crystal & symmetry & system & functional & remark & result & measured \\
\hline
Sn4SeTe3 & Cmmm & neutral Se vacancy, 32-atom cell & revM06 & doubtful & computed maximum gap around the Fermi energy 1.126 eV; computed energy of the lowest unoccupied state relative to the highest occupied state 1.126 eV & - \\
SnZnMg & Cmc2$_1$, orthorhombic & - & DFT-HSE06 & doubtful & N(E) within ~0.4 eV of E$_F$ 0.200 states/eV per atom & - \\
Ga$_2$CuPtCa (100) surface & P4/nmm, tetragonal & 4.3 Å film & DFT-HSE06 & doubtful: it includes the strain energy of another functional's geometry & E$_{surf}$ 1.05 J m-2 & - \\
GaY$_6$As$_2$Se$_3$ & C2/m, monoclinic & neutral Y-site vacancy (next to 2 As, 1 Ga and 3 Se), 36-atom cell & MS-PBEl & - & N(E) within ~0.4 eV of E$_F$ 0.284 states/eV per atom & - \\
ordered Hg$_{0.75}$Zn$_{0.25}$S (010) surface & Cm, monoclinic & 4.0 Å film & DFT-r2SCAN & - & ionisation energy 5.88 eV & - \\
VW$_2$Ta$_2$C$_5$ & I4/mmm, tetragonal & neutral O in an interstitial position, 50-atom cell & DFT-r2SCAN & doubtful: the cells may differ in a second way, such as a distortion that only some of them made, so their differences needn't come from the stated change & N(E) within ~0.4 eV of E$_F$ 0.408 states/eV per atom & - \\
VCrRbCl$_6$ & - & thin (11$\bar{2}$0)-oriented layer, about 9 Å thick, with F for the outermost Cl & DFT-PBEsol & - & mean nearest-neighbour (NN) spacing 2.242 Å; thickness between the outermost atoms 8.935 Å; nearest-neighbor distance between a substituted site and the rest of the film 1.825 Å & - \\
infinite-layer CuSrO$_2$ & P4/mmm, tetragonal & Ag replacing Cu, 1 in 8 & DFT-HSE06 & - & N(E) within ~0.4 eV of E$_F$ 0.136 states/eV per atom & - \\
In$_2$ZnSc & Cmcm, orthorhombic & neutral H in an interstitial position, 32-atom cell, from the pure elements & DFT-PBEsol & - & E$_{form}$ 0.29 eV & - \\
MgY2Zn2Cd2 & C2/m & - & DFT-HSE06 & - & formation energy from the elements -0.33 eV atom⁻¹ & - \\
AlNb$_6$Si$_2$C$_3$ & Cmcm, orthorhombic & - & MS0 & doubtful: the average over energy may be far from the value at the Fermi level itself, and can even change the other way & N(E) within ~0.4 eV of E$_F$ 0.370 states/eV per atom & - \\
GaNbZr & P4/nmm, tetragonal & - & r2SCAN+D3(BJ)-ATM & - & formation energy from the elements -0.51 eV atom⁻¹ & - \\
VScO$_4$ & P2/c, monoclinic & neutral vanadium-site vacancy, 48-atom cell & DFT-HSE06 & - & computed maximum gap around the Fermi energy 2.127 eV; computed energy of the lowest unoccupied state relative to the highest occupied state 2.127 eV; net spin magnetic moment per cell 5 Bohr magnetons; highest spin magnetic moment among all atomic sites 1.349 Bohr magnetons & undoped VScO4 (I41/amd): optical gap 3.49 eV (77 K, lowest band of the luminescence excitation spectrum) \\
ordered MoS$_{0.5}$SeTe$_{0.5}$ & P$\bar{6}$m2, hexagonal & P replacing S, 12.5% P & r2SCAN+D3(BJ) & - & length of lattice vector a 3.328 Å; lattice constant c 26.06 Å; average distance from the dopant site to its 3 nearest neighbors 2.439 Å; relative change in volume per atom -0.353 % & - \\
Ru$_6$YP$_4$ & P$\bar{6}$m2, hexagonal & neutral Ru-site vacancy (12-fold site), 33-atom cell & DFT-PBEsol & doubtful: the average over energy may be far from the value at the Fermi level itself, and can even change the other way & N(E) within ~0.4 eV of E$_F$ 0.506 states/eV per atom & - \\
Rh2BiPS2 & P21 & - & WC & doubtful: it includes the strain energy of another functional's geometry & energy of mixing ΔE$_{mix}$ (reference states: RhBiS and RhPS, both in space group P213) 104.8 meV/atom & - \\